| Compound | Space group | Case | observed | Theory | Result |
|---|---|---|---|---|---|
| Cu(NH<sub>3</sub>)<sub>2</sub>(C<sub>2</sub>N<sub>3</sub>)<sub>2</sub> | P2<sub>1</sub>/c | - | - | r²SCAN+rVV10 | E<sub>form</sub> 0.04 eV/atom |
| rock-salt PbTe | Fm-3m | - | formation enthalpy = -70.6 kJ/mol (at 298 K) | rev-vdW-DF2 | E<sub>form</sub> -0.39 eV/atom |
| MgNi<sub>2</sub>Sn<sub>2</sub> | P-3m1 | (0001) facet, NM calculation | - | r2SCAN | electron work function 4.69 eV |
| Mn<sub>2</sub>Ga<sub>3</sub> | P4/m | (100) facet | - | r2SCAN | electron work function 4.65 eV |
| GaAl<sub>2</sub>P<sub>3</sub> | Cc | - | - | r2SCAN | κ<sub>L</sub> along a at room temperature (BTE, r2SCAN) 38.48 W/m-K; κ<sub>L</sub> along b at room temperature (r2SCAN, phonon BTE) 35.44 W/m-K; κ<sub>ph</sub> ∥ c (300 K, BTE, r2SCAN) 40.09 W/m-K; phonon mean free path at 50% cumulative lattice thermal conductivity at room temperature (BTE, r2SCAN) 376.7 nm; isotropic average of the lattice thermal conductivity tensor at room temperature without isotopic disorder (phonon Boltzmann equation, r2SCAN meta-GGA) 38.74 W/m-K; Γ<sub>4ph</sub>/Γ<sub>total</sub> of heat-carrying phonons at room temperature (r2SCAN, BTE) 5.0 % |
| RbAu<sub>4</sub>In<sub>6</sub> | P-6m2 | - | volume = 23.05 Å³/atom (293 K, diffraction) | r2SCAN | mean atomic volume 23.6 Å3/atom |
| BeCdGe<sub>2</sub>As<sub>4</sub> | I-4 | - | - | r2SCAN | hardening of the highest Raman-active phonon for 1% linear compression 23.3 cm⁻¹ |
| Ti4NbC4 | I4/m | - | - | isotropic Eliashberg theory in r²SCAN | T<sub>c</sub> (isotropic Migdal–Eliashberg) 1.7 K |